Calculated properties

PET-OMAD-S (machine-learned potential) run on In5GaP3As3 [Cm] finished: formation energy = -0.21 eV per atom
WC run on TaWTe4 [P-6m2] (remark: doubtful: it includes the strain energy of another functional's geometry) finished: formation energy = -0.17 eV per atom
PBE+D3(BJ) run on CdZnTe2 [P3m1] (remark: doubtful: it includes the strain energy of another functional's geometry) finished: formation energy = -0.25 eV per atom
revPBE+D3(BJ) run on Si2GeN4 [P2_1/m] finished: formation energy = -0.80 eV per atom
SevenNet-l3i5 (machine-learned potential) run on pyrite-type MgF2 finished: formation energy = -3.51 eV per atom; vs lab value: MgF2 (P42/mnm): formation enthalpy -263.5 kcal/mol (single crystal, 298 K)
PBE+D3(BJ) run on 6R-CaSi2 [R-3m] (remark: doubtful: it includes the strain energy of another functional's geometry) finished: formation energy = -0.43 eV per atom; vs lab value: formation enthalpy -113.4 kJ/mol (6-layer polytype, powder, 298 K, Knudsen effusion mass spectrometry and microbalance)
PET-OMat-S (machine-learned potential) run on Pt3PdBi8 [R-3] finished: formation energy = -0.19 eV per atom
PET-OMat-S (machine-learned potential) run on ordered Al0.75Ga0.25Sb0.5As0.5 [Fmm2] finished: formation energy = -0.26 eV per atom